Simulation summary

PBEsol gives ZrBe2 in P6/mmm a volume per atom of 13 Å³ per atom.
r²SCAN+rVV10 gives Nb3Pb2Rh2 in No. 139 a volume per atom of 20 Å³ per atom.
r2SCAN gives PtSi53 in R3m a volume per atom of 20 Å³ per atom.
Measurements on Pb8O5(AsO4)2 (C2/m) find a volume of 17.71 Å³/atom (diffraction). r2SCAN gives Pb8O5(AsO4)2 in C2/m a volume per atom of 18 Å³ per atom.
In the lab, AlCu (C2/m) shows a volume of 14.03 Å³/atom (diffraction). r2SCAN predicts that η2-AlCu has a volume per atom of 14 Å³ per atom.
r²SCAN+rVV10 predicts that defect chalcopyrite Ga2MgSe4 has a volume per atom of 25 Å³ per atom.
HSE06+D3 gives AsBeGaI in No. 119 a volume per atom of 24 Å³ per atom.
HSE06+D3 predicts that Cu2WS4 in P-42m has a volume per atom of 21 Å³ per atom.
r2SCAN predicts that CsNa5O3 in No. 36 has a volume per atom of 16 Å³ per atom.
r2SCAN gives IrNbSn in No. 62 a volume per atom of 19 Å³ per atom.
Experiment gives FOY (R-3m) a volume of 13.10 Å³/atom (diffraction). r2SCAN gives rhombohedral FOY a volume per atom of 13 Å³ per atom.
r2SCAN predicts that Cu2Dy2Ge5Ni in No. 99 has a volume per atom of 17 Å³ per atom.
r2SCAN gives BaLaFeH7 in F-43m a volume per atom of 11 Å³ per atom.
r2SCAN gives AcLi2Sn in No. 225 a volume per atom of 24 Å³ per atom.
HSE06+D3 gives MgSO3 in R-3 a volume per atom of 12 Å³ per atom.
r²SCAN+rVV10 gives Au2In2Pt in No. 164 a volume per atom of 21 Å³ per atom.
Experiment gives BiISe (Pnma) a volume of 32.34 Å³/atom (293 K, diffraction). r²SCAN+rVV10 predicts that BiISe in No. 156 has a volume per atom of 35 Å³ per atom.
r²SCAN+rVV10 predicts that CuN3 in Cmcm has a volume per atom of 12 Å³ per atom.
r²SCAN+rVV10 gives Hg2O7Ta2 pyrochlore a volume per atom of 13 Å³ per atom.
When B4ErRh4 (P42/nmc) is measured, the volume is 11.48 Å³/atom (diffraction). r2SCAN gives B4ErRh4 in No. 137 a volume per atom of 12 Å³ per atom.
r²SCAN+rVV10 predicts that MnClF in P4/mmm has a volume per atom of 18 Å³ per atom.
When CuTaS3 (Pnma) is measured, the volume is 19.80 Å³/atom (diffraction). r2SCAN predicts that CuTaS3 in Pnma has a volume per atom of 20 Å³ per atom.
r2SCAN gives Fe2Ge2La in No. 139 a volume per atom of 18 Å³ per atom.
r2SCAN gives Tb2Ni2Cd3 in Cmmm a volume per atom of 21 Å³ per atom.